DFT results

DFT (r2SCAN) predicts that Ta3Ni4 (I4/mmm) (+0.8% biaxial strain in the (110) plane) has a volume per atom of 13.8 A^3/atom.

r2SCAN+rVV10 gives LaScPtPdZn4 (Amm2) a volume per atom of 18.1 A^3/atom.

DFT (r2SCAN) gives Ba₅Ga₅Sn (P6̄m2, No. 187) ((0001) in-plane biaxial strain of +1.2%) a volume per atom of 31.6 A^3/atom.

r2SCAN+D3(BJ) predicts that NbPt3S8 (P-3m1) (+3.6% biaxial strain in the (0001) plane) has a volume per atom of 19.3 A^3/atom.

MACE-MPA-0 (machine-learned potential) gives SnPd₂Te₃Se₃ (P3m1, No. 156) a volume per atom of 25.5 A^3/atom.

rev-vdW-DF2 predicts that Ti₂Se₅S (Pm, No. 6) has a volume per atom of 20.7 A^3/atom.

In experiments on Sb2O5 (C2/c), the volume is 11.37 Å³/atom (diffraction). SevenNet-0 (machine-learned potential) predicts that Sb₂O₅ (antimonic oxide) (Cmmm, No. 65) has a volume per atom of 14.1 A^3/atom.

DFT-PBEsol predicts that CdHg₄Se₃STe (C222₁, No. 20) ((010) in-plane biaxial strain of +1%) has a volume per atom of 29.2 A^3/atom.

When unstrained Ag3AsO4 (P-43n) is measured, the volume is 14.31 Å³/atom (diffraction). DFT-PBEsol predicts that Ag₃AsO₄ (trisilver arsenate) (R3c, No. 161) (ε_[112̄0] = +1%, uniaxial) has a volume per atom of 14.2 A^3/atom.

PET-OMat-S (machine-learned potential) gives Co₄CdIn₃ (P4/mmm, No. 123) a volume per atom of 15.2 A^3/atom.

MACE-MPA-0 (machine-learned potential) gives AgNi₂VS₄ (P4̄2m, No. 111) a volume per atom of 21.0 A^3/atom.

GFN1-xTB (tight binding) predicts that C₃Si (Pmma, No. 51) ((001) in-plane biaxial strain of +1.5%) has a volume per atom of 8.4 A^3/atom.

HSE06+D3 gives CBrAs (R3m, No. 160) ((0001) in-plane biaxial strain of -1%) a volume per atom of 33.1 A^3/atom.

DFT-PBEsol gives PdAu₂Zn₅ (I4/mmm, No. 139) (P = 8 GPa) a volume per atom of 13.9 A^3/atom.

DFT (LDA) predicts that Rh5InAl4 (P4/mmm) has a volume per atom of 13.5 A^3/atom.

r2SCAN+rVV10 predicts that Pb2In2S3Po2 (P-3m1) has a volume per atom of 28.3 A^3/atom.